First-principles data

* strontium niobium sulfide Sr3Nb2S7 (No. 12): DFT-PBEsol cell volume per atom 23 Å^3/atom
* h-boron nitride, +3% uniaxial strain along [1-100]: optB88-vdW cell volume per atom 9 Å^3/atom [measured: unstrained BN (P63/mmc): volume = 9.04 Å³/atom (diffraction)]
* Cd2TeSe (P-4m2), -4.5% biaxial strain in the (001) plane: PBEsol+D3(BJ) cell volume per atom 29 Å^3/atom
* Ta2O5 (I4/mmm): CHGNet 0.3.0+D3(BJ) (machine-learned potential) cell volume per atom 19 Å^3/atom [measured: Ta2O5 (Pmmm): volume = 12.73 Å³/atom (diffraction)]
* zinc-blende BP (F-43m): r2SCAN+D3(BJ) cell volume per atom 12 Å^3/atom [measured: volume = 11.77 Å³/atom (diffraction)]
* Ca3AsSb (No. 221): PBE+D3(BJ) cell volume per atom 32 Å^3/atom
* spinel Co2AlO4: DFT-PBE cell volume per atom 10 Å^3/atom
* CsO3Cl (Pmn21), +3% biaxial strain in the (100) plane: PET-OMAD-S+D3(BJ) (machine-learned potential) cell volume per atom 19 Å^3/atom [measured: unstrained CsO3Cl (R3m): volume = 19.67 Å³/atom (298 K, diffraction)]
* Mo4SSe7 (No. 6): r2SCAN+D3(BJ) cell volume per atom 20 Å^3/atom
* AuInTe2 (P-6m2), at 1 GPa: DFT (LDA) cell volume per atom 32 Å^3/atom
* CrW3C2N2 (No. 42), +1.2% biaxial strain in the (001) plane: SevenNet-0 (machine-learned potential) cell volume per atom 10 Å^3/atom
* Ca-Ag compound CaAg3 (No. 139): PET-MAD-S 1.6 (machine-learned potential) cell volume per atom 20 Å^3/atom
* fluorite-type CoSi2 (Fm-3m), +2% biaxial strain in the (001) plane: SevenNet-l3i5 (machine-learned potential) cell volume per atom 13 Å^3/atom [measured: unstrained CoSi2 (Fm-3m): volume = 12.87 Å³/atom (diffraction)]
* Pb2SSe (No. 166): DFT-PBE cell volume per atom 29 Å^3/atom
* Li2BeSiO4 (Pc): MACE-MPA-0 (machine-learned potential) cell volume per atom 9 Å^3/atom [measured: volume = 8.88 Å³/atom (diffraction)]
* sodium silver chloride NaAgCl2 (No. 123): DFT-PBEsol cell volume per atom 21 Å^3/atom
* SiBr4 (P21/c), -0.75% uniaxial strain along [001]: r2SCAN+D3(BJ) cell volume per atom 33 Å^3/atom [measured: unstrained SiBr4 (P21/c): volume = 33.91 Å³/atom (147 K, diffraction)]
* NdZnSbO (No. 129): DFT (LDA) cell volume per atom 19 Å^3/atom
* B2SbAs (No. 115): DFT (LDA) cell volume per atom 16 Å^3/atom
* LuScTaNbO8 (P2), +3% biaxial strain in the (010) plane: SevenNet-l3i5+D3(BJ) (machine-learned potential) cell volume per atom 13 Å^3/atom
* yttrium gallium indium nitride YGa2InN4 (No. 119): PET-MAD-S 1.6 (machine-learned potential) cell volume per atom 12 Å^3/atom
* NbSiC2 (No. 156), -2% uniaxial strain along [11-20]: PET-OMAD-S (machine-learned potential) cell volume per atom 12 Å^3/atom
* In3GaN4 (P3m1), +0.5% biaxial strain in the (0001) plane: GFN1-xTB (tight binding) cell volume per atom 16 Å^3/atom
* Pb5S4Se (No. 12), +1.5% biaxial strain in the (001) plane: DFT-PBE cell volume per atom 28 Å^3/atom
* lanthanum aluminum gallium oxide La2AlGaO6 (No. 123): MACE-MPA-0 (machine-learned potential) cell volume per atom 12 Å^3/atom
* yttria (No. 134): DFT-r2SCAN cell volume per atom 15 Å^3/atom [measured: Y2O3 (Ia-3): volume = 15.07 Å³/atom (298 K, diffraction)]
* cobalt platinum silicide Co3PtSi8 (No. 12): PET-OMat-S (machine-learned potential) cell volume per atom 14 Å^3/atom
* BeLa3PS4 (No. 215): DFT-PBEsol cell volume per atom 25 Å^3/atom
* ZrSi2O6 (No. 21): PET-OMAD-S (machine-learned potential) cell volume per atom 17 Å^3/atom
* niobium phosphide (No. 109): RPBE cell volume per atom 16 Å^3/atom
* CoZnO2 (Cm), -2.25% biaxial strain in the (001) plane: PET-OMat-S (machine-learned potential) cell volume per atom 12 Å^3/atom
* Mg2SnSiO6 (No. 146), +1.2% uniaxial strain along [0001]: rigid-ion Morse (force field) cell volume per atom 10 Å^3/atom